First-principles data

r2SCAN, at 300 K with vibrations predicts that GdY(PO4)2 in #119 has a volume at 300 K with vibrations by r2SCAN of 12.29 Å³ per atom. Measurements on CeS2 (Pnma) find a volume of 22.42 Å³/atom (diffraction). r2SCAN, at 300 K with vibrations gives CeS2 in #225 a volume at 300 K with vibrations by r2SCAN of 23.79 Å³ per atom.